At the r2SCAN+U level, Mg30MnAlO32 in P4/mmm shows a cell volume per atom of 9 A^3/atom.
At the r²SCAN level, orthorhombic BLaRh3Si in Cmcm shows a cell volume per atom of 17 A^3/atom.
According to r2SCAN+rVV10, orthorhombic Br2Cs2F2Pd in Pmm2 has a cell volume per atom of 30 A^3/atom.
At the r2SCAN+rVV10 level, monoclinic AcCs2S4Y in P2/m shows a cell volume per atom of 32 A^3/atom.
At the r²SCAN level, monoclinic Ca2N2O11Ti6 in Cm shows a cell volume per atom of 12 A^3/atom.
According to r2SCAN+U, tetragonal BaCuCmO2(BO3) in P4bm has a cell volume per atom of 13 A^3/atom.
According to r²SCAN, triclinic KZn(HPO4)(H2PO4)·H2O in P-1 has a cell volume per atom of 11 A^3/atom. Experimentally, it has a volume of 11.41 Å³/atom (298 K, diffraction).
According to r²SCAN, orthorhombic SiTa3 in Pnma has a cell volume per atom of 17 A^3/atom.
At the r2SCAN+rVV10 level, orthorhombic BaGeSe2 in Pmc21 shows a cell volume per atom of 29 A^3/atom.
According to r²SCAN, monoclinic AuBa5O in C2/c has a cell volume per atom of 52 A^3/atom.
According to r²SCAN, NiSbS in P21/c has a cell volume per atom of 18 A^3/atom. Experiment gives NiSbS (P213) a volume of 16.95 Å³/atom (diffraction).
At the r²SCAN level, Sc3Np(BO3)4 in C2 shows a cell volume per atom of 11 A^3/atom.
At the r2SCAN+rVV10 level, hexagonal AuBa2CuSb2 in P-6m2 shows a cell volume per atom of 30 A^3/atom.
At the r2SCAN+rVV10 level, monoclinic Ba2CaPbSe4 in P2/m shows a cell volume per atom of 32 A^3/atom.
According to r2SCAN+rVV10, orthorhombic AsKSe3Tl in Pmmn has a cell volume per atom of 31 A^3/atom.
At the r²SCAN level, orthorhombic Au2La2Si3 in Cmcm shows a cell volume per atom of 21 A^3/atom.